Simulation summary

rhombohedral ScAlO3 (R3c, rhombohedral) / DFT-PBE (remark: doubtful) / electron effective mass 2.77 m_0
rhombohedral NaLiTaNbO6 (R3, rhombohedral) / DFT-PBEsol / reciprocal of the direction-averaged inverse hole effective mass 2.753 m_0 / formation energy referenced to the R3 phases of Li2TaNbO6 and Na2TaNbO6 18.05 meV/atom
orthorhombic HfPdSi(001) slab (Pnma, orthorhombic), film thickness 7.6 Å / DFT-PBE / mean nearest-neighbour distance 2.577 Å / film thickness t from the outermost nuclear positions 6.135 Å / shortest nearest-neighbor distance 2.488 Å
hexagonal VNb2CN2 (P-6m2, hexagonal), Mo incorporated on the vanadium sublattice, 1-in-4 replacement / DFT-r2SCAN / density of electronic states g(E) within roughly 0.4 eV on either side of the Fermi level 0.311 states/eV per atom
rhombohedral Lu2FeAl3 (R-3m, rhombohedral), neutral Lu-site vacancy, cell size N_atoms = 24 / DFT-r2SCAN (remark: doubtful) / net magnetic moment of the simulation cell (spin only) 9.286 Bohr magnetons
Ru2Co3AgAl6 (P-3m1) / DFT-PBE / formation energy -0.49 eV atom⁻¹
hexagonal ReFe3(0001) slab (P6_3/mmc, hexagonal), film thickness 4.0 Å / DFT-PBEsol (remark: doubtful) / surface energy 3.24 J m-2
orthorhombic TiTa3NbC5(010) slab (Imm2, orthorhombic), film thickness 4.4 Å / DFT-PBE / surface energy 1.71 J m-2
β-WP2 / r2SCAN+SOC / density of electronic states g(E) within roughly 0.4 eV on either side of the Fermi level 0.163 states/eV per atom
Pd6TeSe5 (R32) / DFT-PBEsol / formation energy -0.31 eV atom⁻¹
galena (PbS) (Fm-3m), neutral Li interstitial, 32-atom cell / DFT-PBEsol / computed E_gap (HOMO-LUMO) 0.000 eV
trigonal HfZr2CN2(10-10) slab (P-3m1, trigonal), film thickness 5.6 Å / DFT-r2SCAN (remark: doubtful: it includes the strain energy of another functional's geometry) / surface energy 2.87 J m-2
trigonal MgZn3O4(11-20) slab (P3m1, trigonal), film thickness 4.9 Å / DFT-PBEsol / ionization energy 5.84 eV
tetragonal Pt6GaSn (P4/mmm, tetragonal), Sb incorporated on the Sn sublattice, 1-in-4 replacement / optB88-vdW (remark: doubtful) / density of electronic states g(E) within roughly 0.4 eV on either side of the Fermi level 0.424 states/eV per atom
alpha-cristobalite SiO2 (P41212), (001) surface, 7.0 Å film / PBE+D3(BJ) (remark: doubtful: it includes the strain energy of another functional's geometry) / surface energy 2.06 J m-2 [expt.: SiO2 (phase not stated): mean surface energy = 0.287 J/m² (surface free energy in vacuo)]
monoclinic GeSi3 (P2/m, monoclinic) / DFT-PBE / lattice parameter a 6.437 Å / b-axis lattice constant 3.898 Å / cell parameter along the c axis 6.745 Å / density 3.078 g/cm³ / mean nearest-neighbour distance 2.375 Å / conventional-cell β 90.01 deg
tetragonal SrCuNiAs2(100) slab (I-4m2, tetragonal), film thickness 4.1 Å / DFT (LDA) / work function 3.92 eV
InGaSbBi (R3m), (11-20) surface, 4.5 Å film / DFT-PBEsol / ionization energy 4.65 eV
tetragonal TiWRu2 (P4/mmm, tetragonal) / DFT-PBE / computed band gap 0.00 eV
cubic SrTiO3 / PBE+U / cell volume per atom 12.4 Å^3/atom [expt.: volume = 11.91 Å³/atom (diffraction)]
trigonal Ga5Al3N3As5 (P3m1, trigonal) / DFT-HSE06 / computed band gap 0.00 eV
monoclinic In4Se3S (C2/m, monoclinic), free-standing 2D crystal, 1 ML / MACE-MPA-0+D3(BJ) (machine-learned potential) / energy of cleavage 0.30 J m-2
Hf4WC5 (R-3m), Ta substituting for Hf (site 1 of 2), 1 in 12 / DFT-PBE / density of electronic states g(E) within roughly 0.4 eV on either side of the Fermi level 0.184 states/eV per atom
rhombohedral ScSbSeTe2 (R3m, rhombohedral), free-standing 2D crystal, 1 ML / DFT-PBE (remark: doubtful) / ionization energy 5.67 eV